[HSE06 hybrid DFT] Pt₂Pd₃Zn₂, slab cut parallel to the (100) plane, around 13 Å in thickness, indices relative to the ordered structure's axes, outermost Pd exchanged for Cu: work function = 4.56 eV
[mBEEF] orthorhombic manganese tetraboride (Pnnm), (010)-oriented surface, film 10.7 angstroms in thickness (remark: doubtful): work function = 5.94 eV
[r2SCAN meta-GGA] monoclinic ordered K₁.₅Na₀.₅ZnSn (Pm), neutral interstitial hydrogen, 32-site supercell, all Δμ = 0 relative to the elemental phases: formation energy = 0.42 eV
[DFT (PBEsol)] hexagonal SrCuAs (P6̄m2), (112̄0)-oriented surface, film 6.2 angstroms in thickness: density of states within about 0.2 eV of the Fermi level = 0.138 states/eV per atom
[HSE06 hybrid DFT] monoclinic Sr₂SnO₂S₂ (C2/m), selenium substituting for sulfur, 1 out of 8: computed widest gap near the Fermi level = 3.324 eV, computed gap between filled and empty levels = 3.324 eV
[HSE06 hybrid DFT] GdHg, (110) film, about 13 Å thick, with Lu for the outermost Gd: work function = 3.76 eV
[r2SCAN+rVV10] 2H-molybdenum ditelluride: computed widest gap near the Fermi level = 0.869 eV, computed gap between filled and empty levels = 0.869 eV [expt.: band gap = 0.88 eV (2H, 300 K, infrared measurement at ambient conditions)]
[optPBE-vdW] rhombohedral SrNiCuSi (R3m) (remark: doubtful: it includes the strain energy of another functional's geometry): formation energy = -0.38 eV/atom